First-principles data

Br substituting for I in a sheet of calcium iodide (1 in 24) was studied in HISS, where its conduction band minimum below the vacuum level equals 2.28 eV. Within BEEF-vdW, a neutral missing Zn atom in tetragonal ZnNiPtTi [I-4m2] (32-atom cell, from the pure elements) (remark: doubtful: it includes the strain energy of another functional's geometry) is found to have a formation enthalpy of 1.02 eV. Within MACE-MPA-0 (machine-learned potential), monoclinic Bi2LaLi3 [C2/m] is found to have a mean atomic volume of 24.5 Å³ per atom. In experiments on Bi2LaLi3 (P-3m1), the volume is 24.06 Å³/atom (200 K, diffraction). the cubic WV3(1 1 0) surface [Fm-3m] (6.4 Å film) was studied in LDA+SOC, where its work function equals 5.09 eV. Ge substituting for Bi (6-fold site) in monoclinic Bi4Ba3Li4 [C2/m] (1 in 12) was studied in MACE-MPA-0 (machine-learned potential), where its substitutional energy equals 1.45 eV. rhombohedral Ga4N3P [R3m] was studied in PET-OMat-S (machine-learned potential), where its mean atomic volume equals 13.7 Å³ per atom. Within GGA-PBEsol, orthorhombic CdBa2Sb2 [Cmc21] is found to have an enthalpy of formation of -0.89 eV/atom. A neutral Ni-on-Al antisite (next to 9 Al and 3 Ni) in monoclinic Al2CuNi [Cm] (36-atom cell, from the pure elements) was studied in GGA-PBEsol, where its formation enthalpy equals -0.37 eV. Within LDA, Hg substituting for In in monoclinic SnInAg5 [C2/c] (1 in 4) is found to have a near-Fermi-level density of states (DOS, window half-width ≈ 0.4 eV) of 0.266 states/eV per atom. Within HSE06+D3, a freestanding sheet of rhombohedral Mo2Nb2O11 [R-3m] (1 layer) is found to have a calculated minimum direct band gap of 3.725 eV. A neutral missing Ge atom (site 2 of 2) in tetragonal Ru2LaBaGe2 [P4mm] (24-atom cell, from the pure elements) was studied in r²SCAN, where its formation enthalpy equals 3.63 eV. Within HSE, the (10-10) surface of BaZrPd2Sb2 [P-3m1] (11.8 Å film) is found to have a near-Fermi-level density of states (DOS, window half-width ≈ 0.2 eV) of 0.184 states/eV per atom. Within PBEsol+D3(BJ), a neutral missing P atom (next to 4 B) in orthorhombic Al2B4N3P3 [C222] (48-atom cell) is found to have a calculated occupied-unoccupied gap of 0.000 eV. Within r2SCAN+D3(BJ), a sheet of MgMn2O8 [P-3m1] (2 layers) is found to have a mean nearest-neighbour (NN) spacing of 1.628 angstrom, a vertical height h between the lowest and highest atoms of 12.32 angstrom and a mean spacing of neighbouring layers of 5.770 angstrom. A neutral missing Lu atom in NbLuSr2O6 double perovskite (40-atom cell, from the pure elements) was studied in MS0 (remark: doubtful: it includes the strain energy of another functional's geometry), where its formation enthalpy equals 12.82 eV. monoclinic In6Au5CuCo3 [Cm] (close pair) was studied in GGA-PBEsol, where its near-Fermi-level density of states (DOS, window half-width ≈ 0.4 eV) equals 0.773 states/eV per atom, its spin polarization near the Fermi level equals -39.36 %, its maximum spin magnetic moment on a single atom equals 1.021 μB and its pair binding energy (negative = bound) equals 0.084 eV.